Calculated properties

the (110) rock-salt MgSe surface (5.8 Å slab) was studied in PBE (remark: doubtful: the gap is so narrow that the bands may be crossed or inverted), where its calculated min. direct gap equals 0.117 eV. In experiments on bulk MgSe (zinc blende, F-43m), the band gap is 4.05 eV (300 K).

Within PBE, a neutral N vacancy (site 4 of 8) in SnGe3Si2N8 (space group Pm) (28-atom cell) (remark: doubtful) is found to have a net spin magnetic moment per cell of 0.493 Bohr magnetons and a largest local spin magnetic moment μ_spin of 0.139 Bohr magnetons.

cassiterite (SnO2) was studied in PBE+D3(BJ), where its atomic volume equals 12.6 Å^3/atom. In the lab, SnO2 (P42/mnm) shows a volume of 11.92 Å³/atom (diffraction).

Within PBEsol, V6GeSi (space group Pm-3) is found to have an atomic volume of 12.8 Å^3/atom.

Ge2BiSb3Te8 (space group Pm) was studied in r2SCAN (remark: doubtful: it includes the strain energy of another functional's geometry), where its E_f equals -0.10 eV/atom.

SnCSi4 (space group Cm) was studied in PET-OMat-S (machine-learned potential), where its K_0 equals 73 GPa.

the (100) LiCuBr2 surface (space group Pmn21) (8.0 Å slab) was studied in PBE, where its EA equals 2.97 eV.

Within PBE, the (100) WTaO4 surface (space group P-421m) (5.0 Å slab) is found to have an average nearest-neighbor distance of 1.914 Å, a film thickness measured between the outermost atomic centers of 4.378 Å and a minimum interatomic distance of 1.851 Å.

A (100) film of IrPtSi2 (about 7 Å thick (on the ordered crystal's own axes), with Ni for the outermost Ir) was studied in r2SCAN, where its calculated bandgap equals 0.00 eV.

Within PBEsol, CsRbCd2Br6 (space group Fm-3m) is found to have a G_Hill of 13.11 GPa, an isotropic Young's modulus in the Voigt–Reuss–Hill (VRH) scheme of 34.28 GPa, a highest zone-center phonon frequency of the computed cell of 184.7 1/cm, a ν (Hill average) of 0.307, a polycrystalline longitudinal sound velocity of 3.176 km s⁻¹ and a transverse sound velocity v_t of the polycrystalline aggregate of 1.674 km s⁻¹.

HfTa2Ge2Si4 (space group C222) was studied in PET-OMat-S (machine-learned potential), where its E_f equals -0.39 eV/atom.

Within r²SCAN+D4, a freestanding sheet of Sb2Se3 (space group Pnma) (2-layer-thick film) is found to have a calculated bandgap of 0.94 eV. In the lab, bulk Sb2Se3 (orthorhombic, Pnma) shows a band gap of 1.2 eV.

Within PBE, hexagonal TaSi2 is found to have a N(E) within ~0.4 eV of E_F of 0.310 states/eV per atom.

Within LDA, the (10-10) PtCuSn2 surface (space group P-3m1) (7.0 Å slab) is found to have a surface energy per unit area of 1.13 J m⁻².

Within r2SCAN, the (110) IrSn4 surface (space group Ccce) (5.6 Å slab) is found to have a calculated bandgap of 0.00 eV. In the lab, bulk IrSn4 (I41/acd) shows a band gap of 0 eV (a metal, no gap).

Within r2SCAN, Sb substituting for Ge (site 6 of 7) in SnGe7 (space group R3m) (1 in 28) (remark: doubtful) is found to have a N(E) within ~0.4 eV of E_F of 0.115 states/eV per atom.

Within SevenNet-l3i5 (machine-learned potential), Ga6PN5 (space group Cm) is found to have a K_0 of 137 GPa.

A sheet of BiSbS3 (space group Pnma) (2 layers) was studied in PET-MAD-S 1.6+D3(BJ) (machine-learned potential), where its cleaving energy equals 0.54 J m⁻².

Within PBEsol, the (110) rock-salt ZnO surface (12.1 Å slab) is found to have a surface energy per unit area of 1.62 J m⁻².

Within PBE+D3(BJ), a neutral Hf vacancy in HfZrS4 (space group P-3m1) (36-atom cell) is found to have a mean outward NN displacement Δr around the defect of -0.116 Å and a largest host-atom relaxation distance of 0.130 Å.

A Hf(Ta) center (6-fold site) in Ta2VN3 (space group P-6) (Hf doping level: 25%) was studied in PBEsol, where its N(E) within ~0.4 eV of E_F equals 0.188 states/eV per atom.

A Cd(Ga) center in YScGaN3 (space group P3m1) (site fraction 1/4) was studied in HSE06 (remark: doubtful), where its net spin magnetic moment per cell equals 0.491 Bohr magnetons and its largest local spin magnetic moment μ_spin equals 0.057 Bohr magnetons.

Within HSE06, a freestanding sheet of ZrSnS2Se2 (remark: doubtful) is found to have an EA of 5.96 eV.

Within GFN1-xTB (tight binding), ordered In0.5Ga0.5N (space group Cm) is found to have an atomic volume of 14.9 Å^3/atom.